Computed values

L12 TaCo3 by LAK → V/N 12.2 Å³ per atom [measured: volume = 12.36 Å³/atom (diffraction)]
Sc6SiGeC2 [Fm-3m] by LDA → V/N 16.4 Å³ per atom